Compound	Space group	Case	observed	Theory	Remark	Theoretical minimum vertical band gap [eV]
BiSbTe$_{3}$	R3m	-	-	LDA	doubtful: the gap is so narrow that the bands may be crossed or inverted	0.040
BN	F-43m	-	BN (hexagonal (layered), P63/mmc): smallest direct gap = 6.42 eV (film, 300 K, photocurrent excitation spectroscopy)	HSE06@PBE	-	10.55
rubidium hexafluoroplatinate(IV) (Rb$_{2}$PtF$_{6}$)	P$\bar{3}$m1	+0.75% shear strain between [11-20] and [1-100]	-	PBE0@PBE	-	5.510
YSc$_{2}$InN$_{4}$	P2/m	+3% shear strain between [100] and [010]	-	PBE	-	0.736